Calculated properties

Li3B2 (P-6m2) by r²SCAN => formation energy -0.14 eV atom⁻¹
TlZn3PTe3 (R3m) by HSE06 => calculated VBM–CBM gap 0.77 eV
RuP3 (P-1) by HSE06 with spin-orbit coupling => HSE06+SOC band gap 1.95 eV, valence-band-edge spin splitting calculated with HSE06 0.000 meV, HSE06 Rashba coefficient α_R at the VBM 0.00 eV Å, CB-edge spin splitting Δ_c from HSE06 0.000 meV, CBM Rashba splitting coefficient calculated with HSE06 0.00 eV Å, valley splitting at the valence band maximum (HSE06) 0.000 meV
Ag5Pb2O6 (C2/m) by r²SCAN => V/N 16.7 Å³/atom [expt.: Ag5Pb2O6 (P-31m): volume 15.03 Å³/atom (diffraction)]
Mn2HfZrO6 (R3) by r²SCAN => total magnetic moment per atom 0.00 μ_B/atom
chalcopyrite ZnSiAs2 (I-42d) by r2SCAN+rVV10 => V/N 21.2 Å³/atom
La2ReO5 (I4/m) by r²SCAN => V/N 15.1 Å³/atom
LiAlSiTe4 (I-4) by HSEsol => V/N 31.0 Å³/atom
ReF4 (C2/m), no spin by r²SCAN => density 5.49 g/cm³, cohesion energy 4.48 eV atom⁻¹ [expt.: ReF4 (phase not stated): density 7.49 g/cm³]
Y2FeOs3 (R-3m) by r²SCAN => density 12.68 g/cm³, energy relative to competing phases 3 meV per atom, cohesion energy 6.49 eV atom⁻¹, total density of states (TDOS) at E_F 0.72 per eV per atom
Li2GaAlO4 (Pmn21), start: r²SCAN by GW (G0W0 from r2SCAN) => calculated VBM–CBM gap 7.04 eV
PbBi4Te7 (P-3m1) by r2SCAN+rVV10 => total magnetic moment per atom 0.00 μ_B/atom